DFT results

Within HSE06, Co substituting for Ge in rutile GeO2 in P42/mnm (1 in 16) is found to have a calculated width of the largest electronic gap close to E_F of 1.821 eV, a calculated gap between the highest occupied and lowest unoccupied levels of 1.821 eV, a net spin magnetization integrated over the cell of 3 μB and a largest local magnetic moment (spin contribution) of 2.426 μB. In experiments on undoped GeO2 (rutile, P42/mnm), the band gap is 4.68 eV (10 K, optical absorption). The neutral O self-interstitial in LaMnSbO6 in P312 (27-atom supercell) was studied in TASK, where its calculated width of the largest electronic gap close to E_F equals 2.038 eV and its calculated gap between the highest occupied and lowest unoccupied levels equals 2.038 eV. WRu6Al5 in Cmmm was studied in HSE06, where its density of states N(E) averaged over approximately E_F ± 0.4 eV equals 0.332 states/eV per atom. Within r2SCAN, PtNi6Zn2(100) in C2/m (thickness t = 11.3 Å) is found to have a work function Φ of 4.3 eV. Fe incorporated on the Co sublattice in Mn6CoPt in P4/mmm (on 1 of 4 sublattice sites) was studied in PET-OMat-S (machine-learned potential), where its substitutional energy equals 0.3 eV. Within MGGAC, LiYF4(001) in I41/a (thickness t = 5.3 Å) is found to have a CBM depth below vacuum of 1.3 eV. RbAgC2 in P4/mmm was studied in MACE-MPA-0 (machine-learned potential), where its volume per atom equals 27 Å^3/atom. Within r2SCAN, Gd substituting for W in Ba3W2O9 in R-3c (1 in 4) is found to have a net spin magnetization integrated over the cell of 4 μB and a largest local magnetic moment (spin contribution) of 6.823 μB. Within LDA, FeN2(010) in Pnnm (thickness t = 11.4 Å) is found to have a work function Φ of 4.2 eV. Within LDA, a neutral Si vacancy in YPd5Si in P4/mmm (28-atom supercell) is found to have a density of states N(E) averaged over approximately E_F ± 0.4 eV of 0.454 states/eV per atom. Within r2SCAN+SOC, Ti2IrGe2 in P4/mnc (remark: doubtful: it includes the strain energy of another functional's geometry) is found to have an E_f of -0.7 eV/atom. Within HSE12s, MnNi2Zn(100) in I4/mmm (thickness t = 3.7 Å) (remark: doubtful) is found to have a work function Φ of 4.0 eV. rutile HfO2 in P42/mnm was studied in LAK (remark: doubtful: it includes the strain energy of another functional's geometry), where its E_f equals -3.9 eV/atom. Experiment gives HfO2 (phase not stated) a formation enthalpy of -1145 kJ/mol (298 K). Within PBEsol, CsKO8Br2 in R-3m is found to have an elastic modulus C44 of 5.62 GPa, an ω_max(Γ) of the simulation cell of 862.4 cm⁻¹, a VRH Poisson's ratio of 0.346, an isotropic aggregate V_P of 2.408 km/s, a polycrystalline transverse sound velocity of 1.168 km/s and a Debye temperature from elastic wave velocities of 147.5 K. A neutral Cd vacancy (next to 3 S and 1 Se) in Cd3SSe2 in P63mc (48-atom supercell) was studied in r2SCAN, where its mean outward relaxation of the nearest neighbours around the defect equals -0.070 angstrom and its maximum displacement of a host atom from its unrelaxed position equals 0.290 angstrom. Within PBEsol, a (010) slab of Mg2NiGa3 (approximately 8 Å thick, indexed in the ordered unit cell, with In on the outermost Mg sites) is found to have a density of states N(E) averaged over approximately E_F ± 0.2 eV of 0.387 states/eV per atom. A neutral Si vacancy (site 2 of 3) in Ca2Pt3NiSi4 in P-4m2 (30-atom supercell) was studied in r2SCAN+SOC, where its density of states N(E) averaged over approximately E_F ± 0.4 eV equals 0.501 states/eV per atom. The (311) surface of L12 Pt3Sn in Pm-3m (7.2 Å film) was studied in r2SCAN, where its average distance from each atom to its closest neighbor equals 2.669 angstrom, its slab thickness between the outermost nuclei equals 6.019 angstrom and its minimum distance between any two atoms equals 2.638 angstrom. A neutral Ga antisite on the Ag site in CaAg3Ga2 in P6/mmm (36-atom supercell) was studied in optB88-vdW, where its density of states N(E) averaged over approximately E_F ± 0.4 eV equals 0.405 states/eV per atom. Within SCAN, P incorporated on the Si sublattice (site 7 of 10) in Sn2Si5 in P1 (on 1 of 20 sublattice sites) is found to have a density of states N(E) averaged over approximately E_F ± 0.4 eV of 0.189 states/eV per atom. Pt7Cu5 in Pmm2 was studied in LDA, where its density of states N(E) averaged over approximately E_F ± 0.4 eV equals 0.770 states/eV per atom. Ga2Sn2Bi(101) in I4/mmm (thickness t = 7.5 Å) was studied in r2SCAN (remark: doubtful), where its density of states N(E) averaged over approximately E_F ± 0.2 eV equals 0.390 states/eV per atom. Ta2Re5 in C2/m was studied in HSE06, where its E_f equals -0.2 eV/atom. A (110) slab of Ta3Nb4Rh (thickness ~9 Å, Mo replacing the outermost Nb atoms) was studied in HISS, where its calculated energy gap equals 0.0 eV.